DFT results

When a thin film exposing the (010) face of strontium metatantalate (about 8 Å thick (on the ordered crystal's own axes), with V for the outermost Ta) is calculated with DFT (r2SCAN), the conduction band minimum below the vacuum level is 3.84 eV.
We ran hybrid DFT (HSE06) on the (0001) surface of NpBr3 (space group P63/m) (6.5 Å film) (remark: doubtful) and found that its VBM depth below vacuum is 6.32 eV.
We ran DFT (r2SCAN) on Bi substituting for Ti (site 2 of 2) in D024 TiPd3 (space group P63/mmc) (1 in 12) and found that its a is 5.534 Å, its cell length c is 9.029 Å, its mean dopant-site bond length (CN = 12) is 2.852 Å and its relative change in volume per atom is 1.415 %.
When Mg$_3$WO$_6$(001) (space group P2$_1$/c, no. 14) (11.3 Å film) is calculated with DFT (r2SCAN), the VBM depth below vacuum is 6.07 eV.
We ran SOGGA on a thin film exposing the (010) face of VNi$_2$Ge (about 8 Å thick (on the ordered crystal's own axes), with Pt for the outermost Ni) and found that its density of states within about 0.2 eV of the Fermi energy is 0.746 states/eV per atom.
We ran DFT (LDA) on the (101) surface of Au4Cu (space group I4/mmm) (11.3 Å film) and found that its density of states within about 0.2 eV of the Fermi energy is 0.291 states/eV per atom.
We ran HISS+SOC on ilmenite-type calcium tin oxide(10$\bar{1}$1) (13.6 Å film) and found that its calculated E$_g$ is 4.62 eV. As measured, bulk CaSnO3 (R-3) has a band gap of 4.4 eV (powder, optical absorption).
When NbMnRu$_2$ (space group C2/m, no. 12) is calculated with DFT (PBEsol), the mean atomic volume is 14.2 A^3/atom.
When InGaTe$_2$(101) (space group I4/mcm, no. 140) (5.2 Å film) is calculated with DFT (LDA) (remark: doubtful: it includes the strain energy of another functional's geometry), the E$_{surf}$ is 0.31 J/m^2.
When Sc$_2$MnRh$_3$(010) (space group Cmmm, no. 65) (19.7 Å film) is calculated with PET-OMat-S (machine-learned potential), the E$_{surf}$ is 1.58 J/m^2.
When Ir$_2$Pt(100) (space group I4/mmm, no. 139) (6.8 Å film) is calculated with HSEsol+SOC, the vacuum work function is 5.03 eV.
We ran DFT (r2SCAN) on plutonium monosilicide(001) (space group Pnma, no. 62) (11.2 Å film) and found that its density of states within about 0.2 eV of the Fermi energy is 0.865 states/eV per atom, its spin polarisation in the vicinity of the Fermi level is 68.93 % and its maximum atom-resolved spin moment is 5.537 μ_B.
We ran DFT (PBEsol) on the (10-10) surface of LuPdAl (space group P-62m) (6.2 Å film) (remark: doubtful) and found that its density of states within about 0.2 eV of the Fermi energy is 0.914 states/eV per atom.
We ran DFT (PBEsol) on TiSb$_2$P$_2$ (space group Amm2, no. 38) (remark: doubtful: the cell and its end members may not have kept one structure) and found that its mixing energy relative to TiP$_4$ and TiSb$_4$ in the Cmmm structure is 34.65 meV per atom.
When lead at the niobium position (Pb$_{\mathrm{Nb}}$) in TaNbW$_2$ (space group F$\bar{4}$3m, no. 216) (1 in 8) is calculated with vdW-DF-cx (remark: doubtful), the density of states within about 0.4 eV of the Fermi energy is 0.695 states/eV per atom.
When CoPd$_4$Al$_5$(110) (space group P4/mmm, no. 123) (4.2 Å film) is calculated with PBEsol+DMFT, the largest local d moment surviving at long times in the paramagnet is 0.511 μ_B, the maximum instantaneous local moment of a d shell is 1.441 μ_B and the quasiparticle mass renormalization is 1.424.
When ScCr$_6$Ge$_6$(10$\bar{1}$1) (space group P6/mmm, no. 191) (11.5 Å film) is calculated with hybrid DFT (HSE06) (remark: doubtful: the cells may be in different spin or electronic states, so their differences needn't come from the stated change), the vacuum work function is 4.68 eV.
We ran DFT (r2SCAN) on the (110) surface of AuCu4 (space group I4/m) (8.3 Å film) and found that its mean distance to the closest neighbouring atom is 2.496 Å, its height difference between the highest and lowest nuclei in the film is 7.111 Å and its shortest interatomic distance d$_{min}$ is 2.456 Å.
We ran hybrid DFT (HSE06) on Rb$_2$VF$_5$ (space group Immm, no. 71) and found that its magnetization M is 0.25 μB per atom.
When Ti$_2$NbVO$_8$(010) (space group Imm2, no. 44) (9.8 Å film) is calculated with DFT (PBEsol), the density of states within about 0.2 eV of the Fermi energy is 0.386 states/eV per atom, the spin polarisation in the vicinity of the Fermi level is 91.66 % and the maximum atom-resolved spin moment is 1.188 μ_B.
We ran DFT (LDA) on ZrTaIr$_2$ (space group P4/mmm, no. 123) and found that its density of states within about 0.4 eV of the Fermi energy is 0.744 states/eV per atom.
We ran optPBE-vdW on ZrCuGeAs(100) (space group P4/nmm, no. 129) (7.4 Å film) and found that its calculated E$_g$ is 0.00 eV.
When Sr$_3$GeN$_3$ (space group R$\bar{3}$, no. 148) is calculated with DFT (r2SCAN), the a is 9.676 Å and the cell length c is 9.800 Å. Experiment gives Sr3GeN3 (R-3) a = 9.665 Å (single crystal, single-crystal X-ray diffraction).
We ran hybrid DFT (HSE06) on the (110) surface of Pd4CuAl3 (space group P4/mmm) (8.6 Å film) (remark: doubtful) and found that its density of states within about 0.2 eV of the Fermi energy is 0.261 states/eV per atom.
We ran DFT (PBEsol) on a (110) film of Ti3RhPt2 (about 8 Å thick ({110} on the underlying tetragonal axes), with Ni for the outermost Pt) and found that its vacuum work function is 4.13 eV.
We ran HSE06+D3 on a 2D form of zirconium(IV) sulfide (space group R$\bar{3}$m, no. 166) (2 layers) and found that its calculated E$_g$ is 1.90 eV. In the lab, bulk ZrS2 (1T, P-3m1) shows a band gap of 1.7 eV.
When MgCo2Sn (space group P4/mmm) is calculated with DFT (PBEsol), the density of states within about 0.4 eV of the Fermi energy is 0.693 states/eV per atom.
We ran DFT (r2SCAN) on neutral lithium at an interstitial site (Li$_{\mathrm{i}}$) in MgCd$_2$Zn$_2$O$_5$ (space group I$\bar{4}$m2, no. 119) (50-atom cell) and found that its largest host-atom relaxation distance is 0.217 Å.
When In3AsSSe2 (space group Pmn21) is calculated with HISS, the calculated direct band gap is 1.407 eV and the hole eff. mass (directional harmonic avg.) is 1.081 m_0.
We ran DFT (r2SCAN) on Pd$_2$Cu$_7$(0001) (space group P$\bar{3}$1m, no. 162) (12.5 Å film) and found that its mean distance to the closest neighbouring atom is 2.554 Å, its height difference between the highest and lowest nuclei in the film is 10.48 Å and its shortest interatomic distance d$_{min}$ is 2.492 Å.
We ran DFT (PBEsol) on a thin film exposing the (10$\bar{1}$0) face of VAl$_5$ (about 13 Å thick ({11-20} on the underlying hexagonal axes), with In for the outermost Al) and found that its mean distance to the closest neighbouring atom is 2.726 Å, its geometric thickness (center to center of the outermost atoms) is 12.58 Å and its distance from a substituted site to the nearest host atom in the film is 2.856 Å.
When indium at the magnesium position (In$_{\mathrm{Mg}}$) in Mg$_2$Pd$_8$Zn (space group Cmmm, no. 65) (1 in 6) is calculated with hybrid DFT (HSE06), the density of states within about 0.4 eV of the Fermi energy is 0.508 states/eV per atom.